{"formula": "Sc5Pd2Ga5", "sg": "Immm", "case": "(130) surface", "xc": "DFT-r2SCAN", "remark": "perhaps lowered by a distortion", "surface energy γ [J m-2]": 1.3}
{"formula": "AlSr2Zn2", "sg": "No. 71", "xc": "DFT-r2SCAN", "bulk modulus [GPa]": 34}
{"formula": "Hf2TiO6", "sg": "P42/mnm", "xc": "DD-RSH-CAM with spin-orbit coupling", "theoretical energy by which the lowest direct gap exceeds the band gap with the DD-RSH-CAM functional [eV]": 0.04}
{"formula": "Mg3Te4Zn", "sg": "No. 121", "xc": "DFT-r2SCAN", "average volume per atom [Å3/atom]": 33}
{"formula": "GeO32Se15", "sg": "No. 8", "xc": "HSE06+D3", "theoretical SOC-corrected band gap [eV]": 4.24, "volumetric mass density [g/cm3]": 4.32, "E_hull (compound itself excluded from the hull) [meV atom⁻¹]": 55}
{"formula": "AgBa2LuO4", "sg": "No. 123", "xc": "G0W0 from r²SCAN (with r²SCAN's spin-orbit coupling added)", "theoretical spin-orbit-corrected G0W0 minimum direct gap [eV]": 3.31, "theoretical Eg,dir − Eg (G0W0+SOC) [eV]": 0.38}
{"formula": "GaLaMg", "sg": "No. 189", "lab value": "volume = 25.56 Å³/atom (diffraction)", "xc": "DFT-r2SCAN", "average volume per atom [Å3/atom]": 26}
{"formula": "ZnCN2", "sg": "R-3m", "case": "(01-12) surface", "xc": "r²SCAN+rVV10", "semi-local DFT ionization potential (IP) [eV]": 5.65, "electron affinity χ from a semilocal functional [eV]": 3.15}
{"formula": "ε-Hf3N2", "case": "neutral N vacancy, N-rich", "xc": "DFT-r2SCAN", "E_f [eV]": 4.0}
{"formula": "Hf3O8Sn", "sg": "No. 3", "xc": "DFT-HSE06", "theoretical minimum direct energy gap [eV]": 5.63}
{"formula": "silver bismuth tetraiodide", "sg": "No. 74", "xc": "optB86b-vdW", "volumetric mass density [g/cm3]": 6.02, "E_hull (compound itself excluded from the hull) [meV atom⁻¹]": 20}
{"formula": "Ge3La8STe4", "sg": "No. 166", "xc": "r²SCAN+rVV10", "volumetric mass density [g/cm3]": 6.13, "E_hull (compound itself excluded from the hull) [meV atom⁻¹]": 2, "cohesion energy [eV atom⁻¹]": 5.38, "DOS at EF [per eV per atom]": 0.32}